DFT results

1. Ta2Nb intermetallic (space group I4/mmm): DFT-r2SCAN volume 18.0 Å³/atom
2. B2 AgLa: r2SCAN+SOC volume 27.8 Å³/atom; vs experiment: volume 26.58 Å³/atom (diffraction)